Calculated properties

MoPt3Se8 (C2/m) / rev-vdW-DF2 / density of electronic states g(E) within roughly 0.4 eV on either side of the Fermi level: 0.408 states/eV per atom
C14 TaCo₂, +3.6% biaxial strain in the (10-10) plane, other dimensions held / DFT (r2SCAN) / average distance from each atom to its closest neighbor: 2.513 Å / minimum first-shell coordination distance d_min of Co: 2.371 Å / largest Co–ligand distance in the first coordination shell: 2.447 Å
MnCo₄Pd (P2/m, No. 10) / SevenNet-0 (machine-learned potential) / bulk modulus: 138 GPa
WSi (P2₁3, No. 198) / DFT (LDA) / density of electronic states g(E) within roughly 0.2 eV on either side of the Fermi level: 0.573 states/eV per atom
H₈TiN₂F₆ (P-3m1, No. 164), at 2 GPa / HSE06+D3 / cell volume per atom: 7.9 Å3/atom; vs lab value: H8TiN2F6 (P-3m1) at ambient pressure: volume = 8.39 Å³/atom (diffraction)
2H-CuAlO₂ / DFT-PBEsol / electron band mass: 0.67 m0
C₁₄H₂₄Pb₂ (C2/m, No. 12) / HSE06+D3 / crystal density: 2.265 g/cm^3 / average distance from each atom to its closest neighbor: 1.148 Å / length of lattice vector a: 14.62 Å / lattice constant b: 11.00 Å / c: 5.818 Å / conventional unit cell angle β: 108.1 deg
Eu₃SnZnTe₅ (R3m, No. 160), +3% biaxial strain in the (0001) plane / DFT (r2SCAN) / cell volume per atom: 33.4 Å3/atom